First-principles data

DFT (PBEsol) run on Bi3SbTe6, isolated sheet finished: ionization potential (IP) = 5.23 eV
PW91 run on Sc2Zn2InGaO8 (Cm), neutral Sc vacancy (site 1 of 2), 28-atom cell finished: total spin magnetic moment of the cell = 3 Bohr magnetons, highest spin magnetic moment among all atomic sites = 0.631 Bohr magnetons
hybrid DFT (HSE06) run on CdHgTe2 (P3m1), (11-20) surface, 6.9 Å film finished: calculated band gap = 2.09 eV
r2SCAN+rVV10 run on SnGeS2Se2 (#6) finished: calculated band gap = 0.50 eV
DFT (PBEsol) run on SnGeSiN4 (#9), tin-site gallium (Ga_Sn), substituted fraction x = 1/4 finished: total spin magnetic moment of the cell = 0.998 Bohr magnetons, highest spin magnetic moment among all atomic sites = 0.114 Bohr magnetons
HSE06@PBE run on beta-silicon nitride (#176), (0001) slab, 4.4-Å-thick slab finished: electron affinity = 4.06 eV; vs lab value: Si3N4 (amorphous): electron affinity 2.1 eV
DFT (PBE) run on copper indium sulfide (CuInS2) (#194), copper-site nickel (Ni_Cu), substituted fraction x = 1/8 finished: lattice constant a = 3.934 angstrom, lattice parameter c = 14.06 angstrom, mean dopant-site bond length (CN = 2) = 2.105 angstrom, atomic volume change ΔΩ/Ω_0 = -0.213 %
DFT (PBEsol) run on CuPt-ordered In0.5Ga0.5P (#160), (11-20) slab, 7.9-Å-thick slab finished: electron affinity = 4.11 eV
SevenNet-l3i5 (machine-learned potential) run on HfZrTi2N4 (#139) finished: frequency of the lowest Γ-point optical mode (negative values denote imaginary frequencies) = 142.1 1/cm
DFT (PBEsol) run on niobium nitride (NbN) (#109), (110) slab, 7.1-Å-thick slab finished: ionization potential (IP) = 2.84 eV
DFT (r2SCAN) run on MgPbS2 (#59), (010) slab, 14.2-Å-thick slab finished: electron affinity = 3.08 eV
DFT (PBE) run on BaSrTi2O6 (R3m) finished: static dielectric constant κ = 55.8; vs lab value: Ba0.5Sr0.5TiO3 (alloy, Pm-3m): static permittivity 1164 (dielectric measurement at 1 kHz)
SevenNet-0 (machine-learned potential) run on InCu3O2 (#166), indium-site mercury (Hg_In), substituted fraction x = 1/4 finished: substitution energy E_sub = 0.77 eV
WC run on tungsten phosphide (WP) (#109), (110) slab, 3.4-Å-thick slab finished: DOS near E_F (about ±0.2 eV) = 1.052 states/eV per atom
r2SCAN+D3(BJ) run on rhombohedral Sb2Te3 (R-3m) finished: V/N = 32.7 Å3/atom; vs lab value: volume 31.97 Å³/atom (302 K, diffraction)
DFT (PBEsol) run on hexagonal Ti3Sn, (0001) slab, 9.4-Å-thick slab finished: surface energy σ = 1.74 J m-2
optB86b-vdW run on PbCdSSe (#160) (remark: doubtful: it includes the strain energy of another functional's geometry) finished: formation enthalpy = -0.59 eV per atom
DFT (PBE) run on ordered TiGe0.5Si1.5 (#5), (100) slab, 8.5-Å-thick slab finished: work function Φ = 4.20 eV
HSE06@PBE run on zinc-blende indium phosphide, (110) slab, 6.3-Å-thick slab finished: ionization potential (IP) = 5.62 eV; vs lab value: ionisation energy 5.77 eV (single crystal, (110) face, 1x1 surface)
DFT (LDA) run on ordered Ge0.5Si2.5N4 (#82), silicon-site gallium (Ga_Si) (site 1 of 2), substituted fraction x = 1/10 (remark: doubtful: it includes the strain energy of another functional's geometry) finished: substitution energy E_sub = 3.35 eV
r2SCAN+rVV10 run on stannous fluoride (SnF2) (#92) finished: V/N = 17.4 Å3/atom; vs lab value: SnF2 (P212121): volume 18.11 Å³/atom (diffraction)
PET-OMAD-S (machine-learned potential) run on chalcopyrite MgSiN2 (I-42d) finished: V/N = 10.6 Å3/atom
DFT (PBE) run on SnGe2N4 (#11) finished: minimum nearest-neighbour distance = 1.858 angstrom
AM05 run on MgZnSnGeO6 (R3) finished: calculated widest band gap in the vicinity of the Fermi level = 2.416 eV, calculated gap between the highest occupied and lowest unoccupied levels = 2.416 eV